- cubic rubidium borohydride (space group F-43m): r2SCAN, at 300 K with vibrations mean atomic volume 15 Å^3/atom
- BaZnOS (space group Cmcm): SCAN E_f -2.1 eV per atom
- HgTe (space group F-43m): vdW-DF3-opt2 incompressibility 38 GPa [measured: bulk modulus 42.3 GPa]
- KEuPSe4 (space group P2_1/m): vdW-DF2 spin moment of europium 6.77 Bohr magnetons
- zinc-blende copper(I) iodide: LAK E_f -0.3 eV per atom [measured: formation enthalpy -68.2 kJ/mol (298 K)]
- In6S7 (hexaindium heptasulfide) (space group P2_1/m): rev-vdW-DF2 mean atomic volume 23 Å^3/atom [measured: volume 22.86 Å³/atom (diffraction)]
- alpha-nickel(II) sulfide: vdW-DF2 (remark: in its own antiferromagnetic order) net spin moment 0.0 μB per atom
- hexagonal InGaO3 (space group P63/mmc): r2SCAN c-axis length 12.047 angstrom [measured: a = 3.31, c = 12.039 Å (diffraction)]
- Cs2W3O9(TeO3) (space group P63): PBE+U, Reuss's bound, as under hydrostatic pressure incompressibility 34 GPa
- B20 PtAl: vdW-DF3-opt2 E_f -1.0 eV per atom [measured: formation enthalpy -199.9 kJ/mol (quoted from the de Boer and Pretorius compilations)]
- K2ZnSn2Se6 (space group P4/ncc): revPBE (remark: it relaxed far from the starting structure) lattice parameter along the a axis 8.807 angstrom, c-axis length 20.153 angstrom [measured: a = 8.151, c = 19.57 Å (293 K, diffraction)]
- ScF3 (scandium fluoride) (space group Pm-3m): PBEsol static k value 8
- pseudo-hollandite TlCr5Se8: B3LYP mean atomic volume 23 Å^3/atom [measured: volume 20.76 Å³/atom (diffraction)]
- CuAl2-type Zr2Ni: rVV10 spin moment of nickel 0.00 Bohr magnetons
- LuNiC2 (space group Amm2): BLYP E_f -0.3 eV per atom
- awaruite (FeNi3): r2SCAN0 isotropic modulus of rigidity 99.5 GPa, polycrystalline Young's modulus E 254 GPa, ν_iso 0.277, C11 260 GPa, C12 156 GPa, C13 156 GPa [measured: C11 246 GPa (298 K), C12 148 GPa (298 K)]
- Y5Pb3 (space group P6_3/mcm): vdW-DF-cx mean atomic volume 28 Å^3/atom
- Ba2GdNbO6 (space group I4/m): BLYP lattice parameter along the a axis 6.094 angstrom, c-axis length 8.696 angstrom [measured: a = 5.994, c = 8.511 Å (tetragonal)]
- Ca3Ga3TaSi2O14 (space group P321): vdW-DF2 isotropic modulus of rigidity 27.7 GPa, polycrystalline Young's modulus E 75.9 GPa, ν_iso 0.372, C11 142 GPa, C12 67.0 GPa, C13 70.7 GPa [measured: C11 159.8 GPa (4.2 K, ultrasonic pulse-echo), C12 74.6 GPa (296 K, at constant electric field), C13 85.5 GPa (impedance and pulse-echo)]
- Ruddlesden-Popper strontium orthotitanate: HSE06 theoretical VBM–CBM gap 3.6 eV [measured: band gap 3.46 eV (K2MgF4-type layered perovskite, powder, diffuse reflectance spectroscopy)]
- orthorhombic SiS2 (space group Ibam): RPBE (remark: it relaxed far from the starting structure) E_f -0.7 eV per atom [measured: formation enthalpy -0.88 eV/atom (298 K, thermochemical tables)]
- BaB6 (space group Pm-3m): revPBE+D3 isotropic modulus of rigidity 139 GPa, polycrystalline Young's modulus E 319 GPa, ν_iso 0.148, C11 405 GPa, C12 24.0 GPa, C13 24.0 GPa [measured: Young's modulus 385.4 GPa (293 K)]
- GdAl2 (space group Fd-3m): B3LYP C33 160 GPa, C44 50.6 GPa, C66 50.6 GPa [measured: C44 64.61 GPa (4 K, measured elastic constants)]
- anosovite-type tantalum(V) nitride: HSE06 lattice parameter along the a axis 3.867 angstrom, lattice constant b 10.244 angstrom, c-axis length 10.275 angstrom [measured: a = 3.886, b = 10.212, c = 10.262 Å (diffraction, on the paper's own axes)]
- YNi2B2C (yttrium nickel borocarbide) (space group I4/mmm): vdW-DF2 E_f -0.5 eV per atom
- sulvanite Cu3VS4 (space group P-43m): revTPSS lattice parameter along the a axis 5.355 angstrom [measured: a = 5.38 Å (H2_4, diffraction)]
- tetragonal dimanganese antimonide: r2SCAN+D4 E_f -0.2 eV per atom [measured: formation enthalpy -7.8 kcal/mol, or -0.113 eV/atom (298 K)]
- Mo2S3 (molybdenum sesquisulfide) (space group P2_1/m): LDA lattice parameter along the a axis 6.002 angstrom, lattice constant b 3.140 angstrom, c-axis length 8.470 angstrom, lattice angle β 102.47 degrees
- monoclinic sodium antimony disulfide (space group C2/c), geometry: r2SCAN: B3LYP theoretical VBM–CBM gap 2.0 eV [measured: band gap 1.73 eV (monoclinic, powder, 300 K, UV-Vis diffuse reflectance)]
- rock-salt SrSe (space group Fm-3m): PBE mean atomic volume 31 Å^3/atom [measured: volume 30.23 Å³/atom (diffraction)]
- antifluorite sodium sulfide, geometry: r2SCAN: RPA E_f -1.3 eV per atom [measured: formation enthalpy -365 kJ/mol (298 K, thermochemical tables)]
- CoCO3 (space group R-3c): BLYP E_f -1.1 eV per atom [measured: formation enthalpy -713 kJ/mol (298 K)]